Computed values

Formula & Space group & System & Theory & Remark & Result & measured \\
\hline
magnesite (magnesium carbonate) & - & - & AM05 & - & a-axis length 4.660 angstrom; c 15.073 angstrom & a = 4.633, c = 15.016 Å (magnesite, synthetic) \\
double perovskite lanthanum magnesium titanate & - & - & r²SCAN & - & E_f -3.57 eV/atom & - \\
monoclinic magnesium tungstate & - & - & r²SCAN & - & electronic dielectric constant 4.10 & - \\
PrPt2 & Fd-3m & - & revPBE+D3 & - & mean atomic volume 19.1 A^3/atom & volume 19.09 Å³/atom (diffraction) \\
Cs2Sb & Pnma & on the r2SCAN+rVV10 structure & G0W0 from HSE06 & - & theoretical Eg (direct) 1.44 eV & - \\
Hf2SnC MAX phase & P63/mmc & - & vdW-DF3-opt2 & - & stiffness matrix element C33 258 GPa; stiffness matrix element C44 102 GPa; stiffness matrix element C66 91.3 GPa & - \\
α-beryllium sulfate & - & - & BLYP & - & mean atomic volume 12.8 A^3/atom & volume 11.59 Å³/atom (diffraction) \\
lithium metagermanate & Cmc2₁ & - & HSE06+D3 & the highest of several in any direction & longitudinal-optical (LO) phonon frequency at the Brillouin zone center 933 cm-1 & - \\
β-iron monoboride & Pnma & - & LAK & - & E_f -0.11 eV/atom & formation enthalpy -71.2 kJ/mol (powder, 298 K) \\
WCl4 & C2/m & - & r2SCAN+D3 & - & a-axis length 11.818 angstrom; cell length b 6.441 angstrom; c 8.123 angstrom; interaxial angle β 131.17 deg & a = 11.782, b = 6.475, c = 8.062 Å (single crystal, single-crystal X-ray diffraction, on the paper's own axes) \\
KSbSe₂ & P1̄ & on the r2SCAN+rVV10 structure & r2SCANh & - & theoretical Eg (direct) 2.22 eV & - \\
beta-gallium(II) sulfide & P6₃/mmc & on the r2SCAN+rVV10 structure & G0W0 from r2SCAN, plus r2SCAN's shift by spin-orbit coupling & - & theoretical band gap Eg 2.76 eV & band gap 2.5 eV \\